DFT results

MgSr2B2O6 (C2/m), -0.75% biaxial strain in the (010) plane
functional: PBE
mean atomic volume: 12 A^3/atom
observed: unstrained MgSr2B2O6 (C2/m): volume 11.35 Å³/atom (113 K, diffraction)

WSnS2Se2 (P-6m2)
functional: PBE+D3(BJ)
mean atomic volume: 21 A^3/atom

Hg6SSe2Te3 (P3m1)
functional: PET-OMat-S (machine-learned potential)
mean atomic volume: 33 A^3/atom

Zn3SnO4 (P3m1), at 4 GPa
functional: PET-OMat-S (machine-learned potential)
mean atomic volume: 13 A^3/atom

KBiTi2O6 (I-42m)
functional: PBEsol
mean atomic volume: 12 A^3/atom

Si6Ge3CSn2 (Cm)
functional: r2SCAN
mean atomic volume: 21 A^3/atom

V2BiLiO7 (C2), -0.8% uniaxial strain along [001]
functional: MACE-MPA-0 (machine-learned potential)
mean atomic volume: 15 A^3/atom

InAs (P63/mmc)
functional: PBEsol
mean atomic volume: 23 A^3/atom
observed: InAs (F-43m): volume 27.79 Å³/atom (diffraction)